We ran DFT (PBE) on a sheet of Bi4O3Te3 and found that its ionization energy is 5.15 eV.
When Hf1 Nb1 Si8 Ti2 in Amm2 (ε_biax = +4.5% in the (001) plane) is calculated with SevenNet-l3i5 (machine-learned potential), the E_strain is 48.82 meV/atom and the average in-plane stress (tensile positive) is 10.89 GPa.
When Ca1 I1 Sb1 Sr1 in Pmmm is calculated with DFT-LDA (remark: without LO-TO splitting), the highest phonon wavenumber at q = 0 (without LO–TO splitting) is 176 1/cm.
We ran r2SCAN meta-GGA on WMo3 in P2/m (-1.2% uniaxial strain along [001]) and found that its atomic volume is 15.7 A^3/atom.
When α-VSO5 in P4/n (opposite spins on successive (100) layers) is calculated with B3LYP, the calculated electronic band gap is 3.87 eV.
We ran DFT (PBEsol) on Ba1 K2 Si4 in Ima2 and found that its calculated direct gap E_g,dir is 1.269 eV.
When a two-dimensional crystal of Se1 Te1 Zr1 (uniaxial strain of +1% in the sheet plane, transverse to the shortest primitive vector) is calculated with DFT (PBEsol), the work function Φ is 4.97 eV.
As measured, unstrained In2O3 (phase not stated) has an optical gap of 3.7 eV (direct). When In2O3 in P3121 (-0.5% biaxial strain in the (11-20) plane) is calculated with DFT (PBEsol), the calculated electronic band gap is 0.28 eV.
In the lab, Mn1 S1 (α, Fm-3m) shows an ordered moment of 5 μB (for Mn, low temperature, neutron diffraction). We ran LDA (VWN) on Mn1 S1 in P63/mmc and found that its maximum local spin moment is 2.705 μ_B.
We ran DFT (PBEsol) on PtNiSi2 in Pmc21 (at 10 GPa) (remark: without LO-TO splitting) and found that its highest phonon wavenumber at q = 0 (without LO–TO splitting) is 435 1/cm.
We ran DFT (PBEsol) on C4 Mo1 Si3 in P3m1 (shear strain of +4.5% between the [11-20] and [1-100] directions) and found that its near-Fermi-level density of states (DOS, window half-width ≈ 0.2 eV) is 0.280 states/eV per atom, its E_strain is 8.478 meV/atom and its σ_shear is 5.720 GPa.
We ran DFT (PBEsol) on ordered Mg0.75Zn0.25O in R-3m (ε_biax = -2.25% in the (10-10) plane) (remark: doubtful) and found that its ε_⊥ (normal to the (10-10) plane) is 1.271 %.
We ran MACE-MPA-0 (machine-learned potential) on Al3 Fe1 Pt4 in P3m1 and found that its minimum optical phonon frequency ω_min at the Γ point (imaginary modes negative) is 36.10 1/cm.
When C3 Hf1 N1 Ti3 in R3m (-1.5% biaxial strain parallel to (0001), zero out-of-plane strain) is calculated with PET-OMat-S (machine-learned potential), the E_strain is 9.296 meV/atom and the average in-plane stress (tensile positive) is -9.498 GPa.
We ran DFT (PBE) on LaNi2Sn2 in P4/nmm and found that its cell parameter a is 4.491 Å and its c-axis lattice parameter is 10.21 Å.
We ran HSE06@PBE on Ca1 Cd2 Cl8 Mg1 in P2/m (shear strain of +2.25% between the [010] and [100] directions) and found that its calculated electronic band gap is 5.13 eV.
When C4 Ta1 V3 in Pm-3m is calculated with MACE-MPA-0 (machine-learned potential), the ΔH_f is -0.47 eV/atom.
When InGa2As3 in I-4m2 (-1.2% biaxial strain in the (001) plane) is calculated with DFT (PBEsol), the cell parameter a is 4.051 Å, the c-axis lattice parameter is 17.67 Å, the mass per unit volume is 5.487 g/cm^3, the mean nearest-neighbour distance is 2.480 Å, the d_min(Ga–first shell) is 2.455 Å and the longest Ga bond length in the first coordination shell is 2.463 Å.
We ran DFT (PBE) on C1 Si1 Ta1 V1 in R3m (ε_biax = +1.5% in the (0001) plane) and found that its ε_⊥ (normal to the (0001) plane) is -1.690 %.
We ran DFT (PBEsol) on Ge1 Si2 in P-3m1 (ε_biax = -2% in the (0001) plane) (remark: doubtful: the gap is so narrow that the bands may be inverted) and found that its electron effective mass m* is 0.28 m_0.
We ran DFT-LDA on Ge1 La1 Pt2 Si1 in Pmm2 (remark: doubtful: it includes the strain energy of another functional's geometry) and found that its ΔH_f is -1.06 eV/atom.
When FeSi-type RuSi in P213 is calculated with PET-OMat-S (machine-learned potential), the minimum optical phonon frequency ω_min at the Γ point (imaginary modes negative) is 132.1 1/cm.
When ordered Ni2Ge0.75Si0.25 in Imm2 (3 GPa) is calculated with DFT (PBEsol), the near-Fermi-level density of states (DOS, window half-width ≈ 0.4 eV) is 0.522 states/eV per atom.
We ran r2SCAN meta-GGA on Nb1 O5 V1 in Cm (-3.6% biaxial strain parallel to (001), zero out-of-plane strain) and found that its E_strain is 44.99 meV/atom and its average in-plane stress (tensile positive) is -16.03 GPa.
When La1 Na1 O6 Zr2 in Amm2 is calculated with SevenNet-0 (machine-learned potential), the minimum optical phonon frequency ω_min at the Γ point (imaginary modes negative) is -61.60 1/cm.
We ran DFT (PBEsol) on ordered Zr0.5Ti0.5N in R-3m (ε_biax = +2% in the (0001) plane) and found that its atomic volume is 10.8 A^3/atom.
We ran DFT (PBEsol) on MgCuO2 in Cmme and found that its ΔH_f is -1.71 eV/atom.
When Ge2 N4 Sn1 Zn1 in Cm is calculated with vdW-DF (remark: doubtful: the gap is so narrow that the bands may be inverted), the electron effective mass m* is 0.43 m_0.
When ordered Co2Ge0.5Si0.5 in Pmn21 is calculated with AM05 (remark: doubtful: it includes the strain energy of another functional's geometry), the ΔH_f is -0.40 eV/atom.
When VMn2Al in P4/mmm is calculated with MACE-MPA-0 (machine-learned potential), the energy relative to the ordered Fm-3m structure is 31.12 meV/atom.
When Pb1 Si11 in P3m1 is calculated with SevenNet-l3i5 (machine-learned potential), the minimum optical phonon frequency ω_min at the Γ point (imaginary modes negative) is 36.84 1/cm.
Experiment gives SrTiO3 (Pm-3m) an electron mass of 1.5 mₑ (a cyclotron mass, at a low temperature, by quantum oscillations, on electron-doped single crystals). When tausonite (SrTiO3) (uniaxial strain ∥ [001]: +1%) is calculated with vdW-DF, the electron effective mass m* is 0.61 m_0.